| Crystal | Space group | Case | Method | Remark | Result | measured |
|---|---|---|---|---|---|---|
| N2VZr | P4/mmm | - | PBEsol | - | net magnetic moment 0.20 μB/atom | - |
| C4Na4PdPt | P-3m1 | - | PET-OMat-S (machine-learned potential) | - | lowest optical phonon at the zone centre (negative if imaginary) 42.03 cm⁻¹ | - |
| CaH6LiTi | F-43m | lattice fixed to that of LiSrTiH6 | PBE | - | largest spin moment on one atom 0.506 μB | - |
| CoFe3Ni4Pd4 | Pmm2 | - | MACE-MPA-0 (machine-learned potential) | - | volume 12.9 Å³/atom | - |
| 10H-carborundum | P3m1 | uniaxial [1-100] strain of +2.4% | r2SCAN | - | mean electron effective mass 0.47 m_e | unstrained SiC (phase not stated): electron mass = 0.6 m_e |
| In5GaN6 | P3m1 | -1% uniaxial strain along [11-20] | PBEsol | - | volume 14.8 Å³/atom | - |
| As2CaPd2 | I4/mmm | lattice fixed to that of BaPd2As2 | revPBE | - | density of states within about 0.2 eV of the Fermi level 0.456 states/eV per atom | - |
| MgO4Pb3 | P4mm | - | LDA | - | hole mass (harmonic mean over directions) 2.466 m_e | - |
| MgS3Si | - | 2D sheet | PBE | doubtful | work function 4.88 eV | - |
| HfSe6TiZr | P3m1 | - | PBE | - | density of states within about 0.2 eV of the Fermi level 0.481 states/eV per atom | - |
| Ta3AlC2 | P63/mmc | +2.4% biaxial strain in the (0001) plane | r2SCAN | - | lattice constant a 3.163 Å; lattice constant c 18.87 Å; density 12.06 g/cm³; mean distance to the nearest neighbour 2.319 Å; shortest distance from Al to its first shell of neighbours 2.848 Å; longest distance from Al to its first shell of neighbours 3.163 Å | unstrained Ta3AlC2 (MAX phase, P63/mmc): a = 3.09, c = 19.15 Å; unstrained Ta3AlC2 (P63/mmc): density = 12.2 g/cm³ (theoretical density from lattice parameters) |
| NaBiS2 | R-3m | - | HSE06@PBE | - | calculated band gap 2.09 eV | NaBiS2 (alloy, Fm-3m): band gap = 1.4 eV (nanostructure, optical absorption) |
| AuBi3Cu2 | P-3m1 | - | PET-OMat-S (machine-learned potential) | - | bulk modulus 67 GPa | - |
| Ge3Si | R3m | - | PET-OMat-S (machine-learned potential) | without LO-TO splitting | highest zone-center phonon frequency 382 cm-1 | - |
| NiO3Rb3 | P21/c | - | PBE+U | - | formation energy -1.30 eV/atom | - |
| Mo2S3Se5W2 | Cm | - | r2SCAN+D3(BJ) | doubtful | mean electron effective mass 0.60 m_e | - |
| LiWO3 | Pm-3m | - | PBEsol | - | formation energy -2.10 eV/atom | - |
| Au2Cu | P63/mmc | - | PBEsol | - | formation energy 0.00 eV/atom | - |
| indium metal (In) | P6/mmm | - | PW91 | - | density of states within about 0.2 eV of the Fermi level 0.566 states/eV per atom; mean Fermi velocity 13.21 10⁵ m/s | - |
| Al2As2GaN | P3m1 | - | PET-MAD-S 1.6 (machine-learned potential) | - | elastic constant C44 41.10 GPa | - |
| H2KNa | P4/mmm | +4.5% shear deformation between [110] and [001] | PBE | - | calculated band gap 2.49 eV | - |
| CdMg2O5Zn2 | R3m | R3m ordering, 30% unlike pairs | SevenNet-l3i5 (machine-learned potential) | - | bulk modulus 115 GPa | - |
| NbO4Ti | P-4m2 | - | WC | - | calculated band gap 0.00 eV | - |
| stannous sulfide (SnS) | Fm-3m | lattice fixed to that of SnSe | r2SCAN | - | shear modulus (Hill average) 26.82 GPa; Young's modulus (Hill average) 64.87 GPa; elastic constant C11 87.96 GPa; elastic constant C12 11.84 GPa; elastic constant C44 21.15 GPa; Poisson's ratio (Hill average) 0.209 | SnS (Pnma): shear modulus = 23.1 GPa (at room temperature, from the speeds of sound, on a sintered polycrystal); unstrained SnS (Pnma): Young's modulus = 39.6 GPa (ultrasonic pulse echo), Poisson's ratio = 0.251 (polycrystal, 97% dense, ultrasonic longitudinal and transverse speeds) |
| niobium monophosphide (NbP) | P63/mmc | - | TPSS | - | volume 16.0 Å³/atom | - |
| Co2Cu | P4/mmm | - | PET-OMat-S (machine-learned potential) | - | volume 13.7 Å³/atom | - |
| TiSiC2 | P3m1 | +4.5% uniaxial strain along [1-100] | LDA | - | calculated band gap 0.87 eV | - |
| Au10BaSr | P6/mmm | +1.6% [0001] uniaxial strain, lateral dimensions fixed | PBEsol | doubtful: the k-mesh, or the interpolation on it, may be too coarse | energy relative to the unstrained cell 3.083 meV/atom; uniaxial stress, positive in tension 3.018 GPa | - |
| cubic strontium tin oxide | Pm-3m | - | rSCAN | - | lowest optical phonon at the zone centre (negative if imaginary) 82.54 cm⁻¹ | - |
| GaInSb2 | Cm | - | PBEsol | doubtful: it includes the strain energy of another functional's geometry | energy relative to the Cm order with 39% unlike pairs 7.671 meV/atom | - |
| Hg2STe | P3m1 | lattice fixed to that of Cd2STe | PET-OMat-S+D3(BJ) (machine-learned potential) | - | shear modulus (Hill average) 8.26 GPa; Young's modulus (Hill average) 23.51 GPa; elastic constant C11 63.60 GPa; elastic constant C12 43.56 GPa; elastic constant C13 40.75 GPa; elastic constant C33 77.49 GPa | - |
| InGaAsSb | R3m | -1.5% biaxial strain in the (0001) plane | PET-MAD-S 1.6 (machine-learned potential) | - | energy relative to the unstrained cell 4.038 meV/atom; mean in-plane stress, positive in tension -1.511 GPa | - |